DFT results

orthorhombic MgGaF5 (C2221) / r2SCAN+rVV10 / net moment: 0.0 μB/atom
orthorhombic K2CuVS4 (Fddd) / r2SCAN meta-GGA / net moment: 0.0 μB/atom
trigonal PbBi4Te7 (P-3m1) / HSE06 hybrid DFT / calculated band gap: 0.9 eV; vs observed: band gap = 0.2 eV
RaSrNI (R-3m) / r2SCAN+rVV10 / bulk modulus: 42 GPa
orthorhombic KCuO2 (Cmcm) / r2SCAN meta-GGA / volume: 17 Å³/atom; vs observed: volume = 17.39 Å³/atom (diffraction)
orthorhombic Co2FeO4 (Imma) / HSE06 hybrid DFT / calculated least direct gap: 2.48 eV
ScO2H (R-3m) / r2SCAN meta-GGA / shear modulus: 51 GPa / Young's modulus: 139 GPa
cubic ScNi2 (Fd-3m), (311) surface plane, spin-paired calculation / r2SCAN meta-GGA / surface energy: 2.1 J/m2
orthorhombic HgSnBi2 (Pmmn), (011) surface plane / r2SCAN+rVV10 / surface energy: 0.5 J/m2
TmPd2Sn (Fm-3m), (331) surface / r2SCAN+rVV10 / surface energy: 1.5 J/m2
rutile TiO2 (P42/mnm) / r2SCAN meta-GGA / density: 4.25 g/cm³ / energy above competing phases: 14 meV/atom / cohesive energy: 6.77 eV/atom; vs observed: density = 4.26 g/cm³ (rutile, specific gravity), cohesive energy = 6.6 eV per atom (rutile)
cubic Co2TaAl (Fm-3m) / r2SCAN meta-GGA / largest atomic moment: 1.18 μB / magnetisation: 0.45 T / size of the spin polarisation at Fermi level: 100 % / lead of parallel spins over the best other order: 131 meV per magnetic atom; vs observed: ordered moment = 0.75 μB (for Co), saturation moment per atom = 0.375 μB
tetragonal SrPd2Pb2 (P4/nmm) / r2SCAN meta-GGA / volume: 25 Å³/atom
MgBe2Te3 (Cmc21) / the RPA on formation and cohesion (on r2SCAN's orbitals) / formation energy by the RPA: -0.71 eV per atom / cohesive energy by the RPA: 3.11 eV per atom
tetragonal Ba3AlO5 (I4/mcm), (112) surface plane / r2SCAN meta-GGA / work function: 3.0 eV
hexagonal TaFeB (P-62m) / r2SCAN meta-GGA / density: 12.49 g/cm³ / energy above competing phases: 32 meV/atom / cohesive energy: 6.84 eV/atom / states at Fermi level: 0.39 per eV per atom